Simulation summary

Task: estimate the PBEsol result for VFeC (P3m1).
Answer: average volume per atom 9.8 Å^3/atom

Task: estimate the LDA result for CdCl2 (P-4m2).
Answer: average volume per atom 25.6 Å^3/atom
Experimentally, CdCl2 (R-3m) has a volume of 24.94 Å³/atom (diffraction).

Task: estimate the rigid-ion Morse (force field) result for ZrSi2O6 (C222).
Answer: average volume per atom 17.7 Å^3/atom

Q: What does PBEsol give for B20 RuGe (P2_13, cubic) ((001) in-plane biaxial strain of +0.75%)?
A: The average volume per atom is 14.2 Å^3/atom.

Q: What does PBE give for rock-salt CdS (Fm-3m)?
A: The average volume per atom is 20.9 Å^3/atom.
Experimentally, CdS (F-43m) has a volume of 24.81 Å³/atom (diffraction).

Task: estimate the r²SCAN result for Zn2Cd4SeTe5 (Pmm2) (+0.8% biaxial strain in the (010) plane).
Answer: average volume per atom 32.1 Å^3/atom

Task: estimate the PBE result for Mn6NdGe6 (P6/mmm, hexagonal).
Answer: average volume per atom 14.9 Å^3/atom

Task: estimate the PET-OMat-S (machine-learned potential) result for tetragonal lead titanium oxide (P4mm, tetragonal) ([001] axis strained uniaxially by -0.8%).
Answer: average volume per atom 14.0 Å^3/atom
As measured, unstrained PbTiO3 (P4mm) has a volume of 12.67 Å³/atom (158 K, diffraction).

Task: estimate the revTPSS result for Co2Nb (Fd-3m, cubic).
Answer: average volume per atom 12.4 Å^3/atom
When it is measured, the volume is 12.95 Å³/atom (diffraction).

Task: estimate the rev-vdW-DF2 result for TiMoSe4 (P-6m2).
Answer: average volume per atom 21.2 Å^3/atom

Task: estimate the GFN1-xTB (tight binding) result for 1T-niobium(IV) selenide ((0001) in-plane biaxial strain of -3%).
Answer: average volume per atom 16.6 Å^3/atom
As measured, unstrained NbSe2 (P-6m2) has a volume of 22.24 Å³/atom (diffraction).

Q: What does PBE give for YPt2SnP (P4/nmm)?
A: The average volume per atom is 19.9 Å^3/atom.

Q: What does PBE give for hexagonal yttrium oxide sulfide (P-3m1, trigonal) ((11-20) in-plane biaxial strain of +1%)?
A: The average volume per atom is 16.8 Å^3/atom.

Task: estimate the PBE+SOC result for PbSn3Se2Te2 (I4/mmm, tetragonal).
Answer: average volume per atom 30.9 Å^3/atom

Q: What does PBE+D3(BJ) give for MoSnS4 (P-6m2, hexagonal) (under 0.5 GPa pressure)?
A: The average volume per atom is 19.2 Å^3/atom.

Task: estimate the PET-OMAD-S (machine-learned potential) result for GaIn3Sb2P2 (Cmm2, orthorhombic) (under 3 GPa pressure).
Answer: average volume per atom 26.9 Å^3/atom

Task: estimate the PBEsol result for PbGe (F-43m, cubic).
Answer: average volume per atom 32.0 Å^3/atom

Task: estimate the PBEsol result for PtNi4Si5 (P4/mmm).
Answer: average volume per atom 11.7 Å^3/atom

Q: What does PBE give for GeSi2N4 (Pm, monoclinic)?
A: The average volume per atom is 11.3 Å^3/atom.

Task: estimate the MACE-MPA-0 (machine-learned potential) result for V3Co (Pm-3n).
Answer: average volume per atom 12.4 Å^3/atom

Task: estimate the PBEsol result for PbPtMg2 (P6_3/mmc, hexagonal) (under 2 GPa pressure).
Answer: average volume per atom 19.9 Å^3/atom

Q: What does AM05 give for α-nickel monosulfide (P6_3/mmc, hexagonal) ((0001) in-plane biaxial strain of +3.6%)?
A: The average volume per atom is 13.2 Å^3/atom.
In experiments on unstrained NiS (P63/mmc), the volume is 13.71 Å³/atom (300 K, diffraction).

Task: estimate the MACE-MPA-0 (machine-learned potential) result for Sc2GaAl3N6 (Cm) (-0.5% uniaxial strain along [100]).
Answer: average volume per atom 9.8 Å^3/atom

Task: estimate the PBEsol result for TiHfSr2O6 (Pmm2, orthorhombic) (remark: doubtful).
Answer: average volume per atom 13.0 Å^3/atom